{"formula": "Sn₂Zr", "sg": "P6₂22", "case": "(0001) slab", "xc": "DFT-r2SCAN", "surface formation energy [J m⁻²]": 1.29}
{"formula": "Cu₂Ni₅V", "sg": "I4/mmm", "xc": "DFT-r2SCAN", "net magnetic moment μ [Bohr magnetons per atom]": 0.00}
{"formula": "A-type Pr2O3", "sg": "P-3m1", "xc": "DFT-HSE06", "remark": "4f levels left out", "calculated lowest direct bandgap [eV]": 5.55, "calculated band gap including spin-orbit coupling [eV]": 5.18, "experiment": "band gap = 3.9 eV (single crystal, optical absorption edge)"}
{"formula": "CRu₃Zr", "sg": "Pm3̄m", "xc": "DFT-r2SCAN", "net magnetic moment μ [Bohr magnetons per atom]": 0.00}
{"formula": "ordered In₀.₇₅Ga₁.₂₅O₃", "sg": "Ia3̄d", "case": "Niᵢ defect", "xc": "r2SCAN, against HSE06's band edges", "ionisation energy of the defect's deepest level with respect to the closer band edge [eV]": 1.23}
{"formula": "Tc6Co5Ga", "sg": "Pmma", "xc": "DFT-r2SCAN", "bulk modulus B [GPa]": 232}
{"formula": "Cl₄Rb₂Se", "sg": "I4/mmm", "xc": "DFT-r2SCAN", "volume [Å^3/atom]": 33.4}
{"formula": "Ag₃Hf₂₀Sn₁₂V", "sg": "P3̄1m", "xc": "DFT-PBEsol", "E_form [eV/atom]": -0.36}
{"formula": "gallium sesquitelluride (Ga₂Te₃)", "sg": "Imm2", "xc": "derived from HSE06, and from the study of doping limits (r2SCAN, against HSE06's band edges)", "energy difference between the n-type and p-type doping limits [eV]": 1.21}
{"formula": "Y3RuGe3", "sg": "C2/m", "case": "(20-1) surface", "xc": "the study of adsorption in HSE06 (starting from r2SCAN's structures)", "oxygen adsorption energy calculated with the HSE06 hybrid functional [eV]": -1.316}
{"formula": "CrB-type nickel monoboride", "case": "(111) slab", "xc": "DFT-r2SCAN", "remark": "on (111), with the saddle 0.02 eV below the gas", "activation barrier Ea for dissociative adsorption of H₂S(g) calculated with the r2SCAN functional [eV]": 0.00}
{"formula": "IrB3", "sg": "P63/mmc", "case": "(20-21) surface", "xc": "DFT-r2SCAN", "surface formation energy [J m⁻²]": 1.77}
{"formula": "ordered Al₂Ge₀.₅Si₁.₅O₇", "sg": "P2", "case": "NM calculation", "xc": "DFT-r2SCAN", "E_form [eV/atom]": -2.98}
{"formula": "ScNi2Al", "sg": "Fm-3m", "xc": "r2SCAN+rVV10", "shear modulus [GPa]": 70, "E [GPa]": 181}
{"formula": "barium zinc oxide (BaZnO₂)", "sg": "P3₁21", "xc": "r2SCAN, averaged at 300 K, over all directions", "average effective mass of holes [m0]": 4.12}
{"formula": "Mg15Si", "sg": "P-6m2", "case": "(0001) surface", "xc": "DFT-r2SCAN", "surface formation energy [J m⁻²]": 0.57}
{"formula": "Au₂BaSe₄Si", "sg": "C222₁", "xc": "r2SCAN+rVV10", "crystal density [g cm⁻³]": 6.82, "energy relative to the most stable decomposition products [meV/atom]": 13, "cohesive energy per atom [eV/atom]": 4.02}
{"formula": "AgGaSeTe", "sg": "I2₁2₁2₁", "xc": "DFT-HSE06", "calculated lowest direct bandgap [eV]": 1.33}
{"formula": "LuN₂Sc", "sg": "R3̄m", "xc": "DD-RSH-CAM with spin-orbit coupling", "calculated bandgap difference (lowest direct − fundamental, DD-RSH-CAM) [eV]": 0.81}
{"formula": "SrCuTeF", "sg": "P4/nmm", "xc": "r2SCAN+rVV10", "net magnetic moment μ [Bohr magnetons per atom]": 0.00}
{"formula": "AlAs₃Ba₃", "sg": "Cmce", "case": "C_As defect", "xc": "the study of a defect (r2SCAN+rVV10, against HSE06's band edges)", "formation energy of the defect with the Fermi level at mid-gap, under growth conditions that favour it [eV]": 2.05}
{"formula": "titanium disulphide (TiS₂)", "sg": "R3̄m", "case": "Mgᵢ defect", "xc": "the study of a defect (r2SCAN+rVV10, against HSE06's band edges)", "interstitial formation energy at mid-gap (elemental reference) [eV]": -3.27}
{"formula": "NSnZr₃", "sg": "Pm3̄m", "case": "(100) slab", "xc": "DFT-r2SCAN", "remark": "on the Zr2N side of (100), O next to Zr, H to N and Zr", "Ea(H₂O* dissociation, r2SCAN) [eV]": 0.25, "r²SCAN transition state energy for dissociative chemisorption of H₂O [eV]": -0.487}
{"formula": "CaIn₂Ni", "sg": "Cmcm", "xc": "r2SCAN+rVV10", "elongation of the Wulff shape": 1, "ECS flatness": 1.21, "surface area fraction of the dominant form on the equilibrium crystal shape [%]": 29, "Wulff-shape surface energy Σγ_hkl A_hkl/ΣA_hkl [J m⁻²]": 1.09, "formation energy of a 5 nm nanoparticle [eV/atom]": -0.264, "ECS sphericity": 0.94}
{"formula": "potassium metastannate (K₂SnO₃)", "sg": "Pnma", "case": "(010) slab", "xc": "DFT-r2SCAN", "surface formation energy [J m⁻²]": 0.47}
{"formula": "ReGe53", "sg": "F-43m", "xc": "DFT-r2SCAN", "crystal density [g cm⁻³]": 5.43, "energy relative to the most stable decomposition products [meV/atom]": 56, "cohesive energy per atom [eV/atom]": 3.89, "DOS at EF [per eV per atom]": 0.09}
{"formula": "Na₁₅Pb₄", "sg": "I4̄3d", "case": "(211) slab", "xc": "DFT-r2SCAN", "surface formation energy [J m⁻²]": 0.36}
{"formula": "O₂₄Pb₂₃Sn", "sg": "Amm2", "case": "(102) slab", "xc": "r2SCAN+rVV10", "surface formation energy [J m⁻²]": 0.40}
{"formula": "BCuHg₂Se₄", "sg": "I4̄", "case": "neutral V_Se defect, in the selenium-rich limit", "xc": "r2SCAN+rVV10", "defect formation energy [eV]": 1.41}
{"formula": "In₃Os", "sg": "P4₂/mnm", "case": "(111) slab", "xc": "r2SCAN+rVV10", "work function Φ [eV]": 4.18}
{"formula": "Ca4Fe3CrO10", "sg": "P21/c", "xc": "r2SCAN+U", "maximum local magnetic moment [Bohr magnetons]": 3.92, "Js [T]": 0.00, "energy gain of the FM state over the most stable alternative spin configuration [meV per magnetic atom]": -123}
{"formula": "In₂₀La₁₁O₄₈Sb", "sg": "F222", "xc": "DFT-HSE06", "calculated lowest direct bandgap [eV]": 2.93, "calculated band gap including spin-orbit coupling [eV]": 2.79, "crystal density [g cm⁻³]": 6.61, "energy relative to the most stable decomposition products [meV/atom]": 58}